DFT results

GaIn2P2As [#164] was studied in HSE06, where its density of states within about 0.2 eV of the Fermi level equals 0.394 states/eV per atom.
Within SevenNet-l3i5+D3(BJ) (machine-learned potential), potassium metatantalate [#221] is found to have a volume of 13 Å³ per atom. Measurements on it find a volume of 12.69 Å³/atom (298 K, diffraction).
Substitutional Ga on the Ta site (site 3 of 3) in 4Ha-tantalum(IV) selenide (1 in 12) was studied in HSE06+D3(BJ), where its substitution energy equals 2.9 eV.
Nb2CN [Imm2] was studied in SevenNet-0 (machine-learned potential), where its bulk modulus equals 278 GPa.
Within HSE06, a neutral S vacancy (site 4 of 5) in KCr3S5 [C2/m] (36-atom cell) (remark: not the ground state) is found to have a calculated gap between filled and empty levels of 0.492 eV, a net spin moment of the cell of 38 μB and a largest spin moment on one atom of 3.468 μB.
Within r2SCAN, Pt2Ta [#71] is found to have a density of states within about 0.4 eV of the Fermi level of 0.495 states/eV per atom.
KScS2 [R-3m] was studied in PET-OMAD-S+D3(BJ) (machine-learned potential), where its volume equals 21 Å³ per atom. When it is measured, the volume is 22.76 Å³/atom (292 K, diffraction).
Within r2SCAN+D3(BJ), BiCaBa2O6(11-20) [#148] (12.3 Å film) is found to have a work function of 6.2 eV.
Within DD-RSH-CAM, a neutral Na vacancy (site 2 of 2) in ScLiNa2Cl6 [#146] (40-atom cell) (remark: doubtful: the k-mesh, or the interpolation on it, may be too coarse) is found to have a calculated widest gap near the Fermi level of 6.444 eV.
diindium trisulfide(110) [#44] (11.2 Å film) was studied in PBEsol, where its surface energy equals 0.4 J/m².
Within HSE06, Ca4N2BrI(11-20) [#166] (7.4 Å film) is found to have a calculated band gap of 2.0 eV.
PdCoLaSb2(110) [#129] (9.0 Å film) was studied in SCAN+rVV10, where its density of states within about 0.2 eV of the Fermi level equals 0.618 states/eV per atom.
Within r2SCAN, ordered W0.75Mo0.25(100) [#129] (7.9 Å film) (remark: doubtful: the cells may differ in a second way, such as a distortion that only some of them made, so their differences needn't come from the stated change) is found to have a work function of 4.1 eV.
Within LDA, a neutral Ta vacancy in TaOCl2Br [C2/m] (30-atom cell) (remark: doubtful: the moment doesn't fit the electron count, so bands are partly filled on this k-mesh) is found to have a net spin moment of the cell of 0.840 μB and a largest spin moment on one atom of 0.139 μB.
Within r2SCAN+D3(BJ), substitutional Bi on the Sn site (site 1 of 2) in Sn4HfSe10 [#164] (25% Bi) is found to have a lattice constant a of 3.830 Å, a lattice constant c of 31.22 Å, a mean distance from the doped site to its 6 nearest neighbours of 2.839 Å and a change in volume per atom of 1.413 %.
An ultrathin sheet of zirconium(IV) fluoride was studied in LDA, where its electron affinity equals 4.5 eV.
Within r2SCAN, substitutional Hg on the Zn site (9-fold site) in Al7Zn4Y3 [#12] (1 in 12) is found to have a density of states within about 0.4 eV of the Fermi level of 0.340 states/eV per atom.
FeLa2MgSeS5 [#1] was studied in HSE06, where its largest spin moment on one atom equals 2.462 μB.
Within HSE06, the (11-20) surface of MnFeNi2 [R3m] (4.9 Å film) is found to have a calculated band gap of 0.0 eV.
NbTaY6O14 [#5] was studied in PBEsol, where its hole mass (harmonic mean over directions) equals 1.855 m_e, its shear modulus (Hill average) equals 82.63 GPa, its Young's modulus (Hill average) equals 208.6 GPa, its highest zone-centre vibration of the computed cell equals 866.9 cm⁻¹, its energy of mixing from Y3TaO7 and Y3NbO7 in the C2221 structure equals -0.011 meV/atom and its Poisson's ratio (Hill average) equals 0.262.
Within r2SCAN, LaCaBa(100) [#129] (7.8 Å film) is found to have a mean distance to the nearest neighbour of 3.755 Å, a distance between the film's outermost nuclei of 6.456 Å and a shortest distance between two atoms of 3.491 Å.
MoNbS2Se2 [#25] was studied in optB88-vdW, where its density of states within about 0.4 eV of the Fermi level equals 0.539 states/eV per atom.
Within HSE06+D3(BJ), Se substituting for Br in RhTe6Br3 [R-3c] (1 in 12) (remark: doubtful: it includes the strain energy of another functional's geometry) is found to have a substitution energy of 1.7 eV.
Within HSE06, a (001) surface slab of In8Mg (about 10 Å thick) is found to have a work function of 3.9 eV.